Simulation summary

* Cd(H2PO2)2 (C2/c): r²SCAN electronic permittivity 2.73
* Li3Bi2(BO3)3 (P2_1/c, #14): r2SCANh, of the electrons alone, at long wavelengths birefringence 0.136, refractive index 1.921
* D019 trititanium aluminide: PBEsol logarithmic mean energy of the phonons that couple 21.9 meV, product of λ and the phonons' mean square energy 124 meV²
* Zn5Te4S (I-4), temperature: 300: r2SCAN+rVV10 lattice thermal conductivity in its best direction at 300 K by the Boltzmann equation in r2SCAN 10.39 W/(m K), mean lattice thermal conductivity with one isotope of each element at 300 K by the Boltzmann equation in r2SCAN 10.48 W/(m K), share of the heat-carrying phonons' scattering that is by four-phonon collisions at 300 K by the Boltzmann equation in r2SCAN 14.6 %, free path beyond which half of the heat is carried at 300 K by the Boltzmann equation in r2SCAN 201.0 nm, lattice thermal conductivity along a at 300 K by the Boltzmann equation in r2SCAN 10.39 W/(m K), lattice thermal conductivity along b at 300 K by the Boltzmann equation in r2SCAN 10.39 W/(m K)
* Mg2RuSi2 (C2/m, #12), (20-1) face: r²SCAN surface energy 0.97 J/m2
* Al2SnTe (I-42d): r²SCAN density 4.11 g/cm³, energy above competing phases 78 meV/atom, cohesive energy 3.33 eV/atom
* Sr2Au2Sn (Immm, #71): r2SCAN+rVV10 volume 26.9 Å³/atom
* Sr4(CN2)N2 (Pnma, #62): MPB, on r2SCAN with the gap of HSE06 least pitch of two waveguides at 1550 nm 1955 nm
* CuMg2V2O8 (P21/c): r²SCAN density 3.95 g/cm³, energy above competing phases 8 meV/atom, cohesive energy 5.49 eV/atom
* Cd6PtO8 (Fm-3m, #225), (311) face: r²SCAN (remark: may be polar) surface energy 1.25 J/m2
* SmFeAl4 (Pmma): r²SCAN density 4.95 g/cm³, energy above competing phases 39 meV/atom, states at Fermi level 0.38 per eV per atom
* Na2In2GeS6 (Cc, #9): r2SCAN+rVV10 volume 25.0 Å³/atom [expt.: volume 25.07 Å³/atom (293 K, diffraction)]